First-principles data

[mBJ] MgO (Fm-3m): computed energy gap = 6.48 eV [experimental value: band gap = 8.0 eV (rock-salt, approximate value)]
[AM05] KNi2Se2 (I4/mmm), -1% biaxial strain in the (001) plane: computed energy gap = 0.00 eV [experimental value: unstrained KNi2Se2 (I4/mmm): band gap = 0 eV (a metal, no gap)]
[HSE06@PBE] LiAuO (Fddd), -2.25% uniaxial strain along [100], other dimensions held: computed energy gap = 1.25 eV
[PBE] NaMgLaMoO6 (No. 216): computed energy gap = 1.92 eV
[HSE06@PBE] WSSe (No. 187), at p = 3 GPa: computed energy gap = 0.82 eV [experimental value: WSSe (P3m1): optical gap = 1.84 eV (film, 1 layer, photoluminescence band centre)]
[PBE] PbSc2TiO6 (No. 155), at p = 6 GPa: computed energy gap = 1.45 eV
[PBEsol] Ta2W2CN3 (P4/mmm), at 8 GPa: computed energy gap = 0.00 eV
[LAK] Mg6SeTe5 (No. 156), [1-100], [0001] shear strain component = +5.4%: computed energy gap = 2.76 eV
[PBEsol] corundum-type indium(III) oxide (No. 167), biaxially strained by +2% in the (0001) plane, cell otherwise fixed: computed energy gap = 0.56 eV [experimental value: unstrained In2O3 (corundum (α), R-3c): optical gap = 3.7 eV]
[HSE06@PBE] SrCaHfZrO6 (F-43m), at 6 GPa: computed energy gap = 5.45 eV
[PBEsol] Sn2CO6 (No. 21): computed energy gap = 1.70 eV
[LAK] La2TiInO6 (No. 123): computed energy gap = 0.00 eV
[GFN1-xTB (tight binding)] willemite-II silicon nitride, +2.4% uniaxial deformation along [001], cell otherwise fixed: computed energy gap = 4.48 eV [experimental value: unstrained Si3N4 (amorphous): band gap = 5.0 eV (298 K)]
[B3LYP] tellurobismuthite (bismuth(III) telluride): computed energy gap = 1.24 eV [experimental value: band gap = 0.15 eV (0 K)]
[r2SCAN] MgPb2O3 (P4mm): computed energy gap = 2.17 eV
[HSE06@PBE] ordered SrZr0.5Hf0.5O3 (No. 127): computed energy gap = 5.63 eV
[SCAN] Ge11C (No. 156): computed energy gap = 0.00 eV
[optB88-vdW] ZrNb5N6 (No. 155), biaxially strained by +4.5% in the (10-10) plane, cell otherwise fixed: computed energy gap = 0.00 eV
[PBE] ordered Ta0.5Nb0.5C (No. 166), -3% (0001) biaxial strain: computed energy gap = 0.00 eV
[PBEsol] HfSn3Se8 (No. 221), at p = 8 GPa: computed energy gap = 0.00 eV
[LDA (VWN)] Al2AsBi (No. 156): computed energy gap = 0.00 eV
[PW91] rhombohedral germanium monotelluride: computed energy gap = 0.55 eV [experimental value: optical gap = 0.8 eV (crystalline, approximate absorption edge, probably Burstein-shifted above the true gap)]
[rSCAN] B1 zinc sulphide (remark: doubtful: the gap is so narrow that the bands may be crossed or inverted): computed energy gap = 0.12 eV [experimental value: ZnS (phase not stated): band gap = 3.6 eV (bulk)]
[TPSS] trigonal selenium (No. 152): computed energy gap = 0.95 eV [experimental value: band gap = 1.8 eV (0 K)]